Calculated properties

Calculations on NaCl-type YSe (+2.4% equibiaxial strain in (001)) with MACE-MPA-0 (machine-learned potential) yield a cell volume per atom of 25.1 Å³ per atom. Experiment gives unstrained YSe (Fm-3m) a volume of 23.76 Å³/atom (diffraction).

Calculations on MgPtAgGa (space group #216) with GGA-PBE yield a cell volume per atom of 16.6 Å³ per atom.